{"compound": "wurtzite AlAs", "space_group": "P63mc", "method": "rSCAN", "computed direct gap E_g,dir [eV]": 2.255, "lab value": "AlAs (zincblende, F-43m): smallest direct gap = 3.03 eV (300 K, excitonic gap, high impurity content, photoluminescence)"}
{"compound": "monoclinic SnHfSiO₆", "space_group": "P2, No. 3", "system": "uniaxially strained by -1% along [010]", "method": "r²SCAN", "remark": "doubtful: it includes the strain energy of another functional's geometry", "elastic strain energy [meV/atom]": 0.241}
{"compound": "W2Mo2SeTe7", "space_group": "P3m1", "system": "+3.6% shear strain between [1-100] and [0001]", "method": "rev-vdW-DF2", "average distance from each atom to its closest neighbor [Å]": 2.708, "shortest Te–neighbor distance in the first coordination shell [Å]": 2.729, "longest Te bond length in the first coordination shell [Å]": 2.749}
{"compound": "orthorhombic SnSrHf₂O₆", "space_group": "Amm2, No. 38", "method": "PBE", "remark": "doubtful", "CBM effective mass [m_e]": 1.02}
{"compound": "Ta2WCo9", "space_group": "R3m", "method": "MACE-MPA-0 (machine-learned potential)", "enthalpy of formation [eV per atom]": -0.18}
{"compound": "trigonal WMoSe₄", "space_group": "P3m1, No. 156", "method": "GFN1-xTB (tight binding)", "volume [Å^3/atom]": 18.6}
{"compound": "cubic MnMg₂In", "space_group": "Fm-3m, No. 225", "method": "MACE-MPA-0 (machine-learned potential)", "elastic constant C11 [GPa]": 26.28, "elastic constant C12 [GPa]": 40.69, "elastic constant C44 [GPa]": 30.44}
{"compound": "monoclinic GeHfO₄", "space_group": "P2₁, No. 4", "method": "PBE", "enthalpy of formation [eV per atom]": -2.49}
{"compound": "orthorhombic CuTaO₃", "space_group": "Cmcm, No. 63", "method": "PBE", "remark": "doubtful", "hole effective mass (harmonic mean over directions) [m_e]": 1.429, "v_L (polycrystal) [km s⁻¹]": 3.450, "transverse wave speed c_T in a polycrystalline solid [km s⁻¹]": 1.587, "Debye temperature from elastic constants [K]": 208.4}
{"compound": "orthorhombic SiAsCl", "space_group": "Ima2, No. 46", "system": "at 0.5 GPa", "method": "PBE+D3(BJ)", "cell parameter a [Å]": 5.706, "b-axis length [Å]": 9.360, "cell parameter along the c axis [Å]": 5.778, "ρ_calc [g/cm3]": 2.980, "average distance from each atom to its closest neighbor [Å]": 2.294, "shortest Cl–neighbor distance in the first coordination shell [Å]": 2.349}
{"compound": "polar orthorhombic hafnium dioxide", "space_group": "Pca2₁, No. 29", "system": "uniaxially strained by -1% along [100]", "method": "PBE", "CBM effective mass [m_e]": 2.30}
{"compound": "MnGa6", "space_group": "Cmcm", "method": "PET-OMat-S (machine-learned potential)", "volume [Å^3/atom]": 16.3}
{"compound": "trigonal BiSb₅Te₆", "space_group": "P3m1, No. 156", "system": "+2.4% biaxial strain parallel to (0001)", "method": "PBE+D3(BJ)", "volume [Å^3/atom]": 32.2}
{"compound": "orthorhombic tantalum(V) oxide (Ta₂O₅)", "space_group": "Cmmm, No. 65", "method": "CHGNet 0.3.0 (machine-learned potential)", "volume [Å^3/atom]": 14.1, "lab value": "Ta2O5 (Pmmm): volume = 12.73 Å³/atom (diffraction)"}
{"compound": "HfVO4", "space_group": "P21", "system": "+3% biaxial strain in the (010) plane", "method": "r²SCAN", "largest atomic spin magnetic moment [Bohr magnetons]": 1.024}
{"compound": "alpha-caesium lead iodide", "method": "LDA (VWN)", "CBM effective mass [m_e]": 0.16}
{"compound": "orthorhombic Mn₂CoNi", "space_group": "Pmmm, No. 47", "method": "r²SCAN", "remark": "doubtful: it includes the strain energy of another functional's geometry", "enthalpy of formation [eV per atom]": 0.02}
{"compound": "monoclinic ScAlN₂", "space_group": "C2/m, No. 12", "method": "PBEsol", "ρ_calc [g/cm3]": 3.616, "average distance from each atom to its closest neighbor [Å]": 1.973, "cell parameter a [Å]": 10.51, "b-axis length [Å]": 3.468, "cell parameter along the c axis [Å]": 6.173, "interaxial angle β in the conventional cell [°]": 125.3}
{"compound": "SiH", "space_group": "P-3m1", "system": "-1% biaxial strain in the (0001) plane", "method": "r²SCAN+D3(BJ)", "CBM effective mass [m_e]": 0.30}
{"compound": "trigonal TaSi₄C₅", "space_group": "P3m1, No. 156", "method": "PET-OMat-S (machine-learned potential)", "min. optical phonon freq. at Γ (imag. as negative) [cm⁻¹]": 80.53}
{"compound": "tetragonal LiZn₂InS₄", "space_group": "I-42m, No. 121", "system": "at 0.5 GPa", "method": "LDA", "CBM effective mass [m_e]": 0.22}
{"compound": "HfRuMoN3", "space_group": "I4mm", "method": "LDA", "density of states within about 0.2 eV of the Fermi energy [states/eV per atom]": 0.757}
{"compound": "trigonal TaNbCN", "space_group": "P3m1, No. 156", "system": "+1.2% biaxial strain parallel to (11-20)", "method": "PBEsol", "density of states within about 0.2 eV of the Fermi energy [states/eV per atom]": 0.602, "elastic strain energy [meV/atom]": 3.463, "half-trace of the in-plane stress tensor (compression negative) [GPa]": 3.753}
{"compound": "tetragonal HoOs₂Sn₂", "space_group": "I4/mmm, No. 139", "method": "r²SCAN+rVV10", "net magnetic moment μ [Bohr magnetons per atom]": 0.78}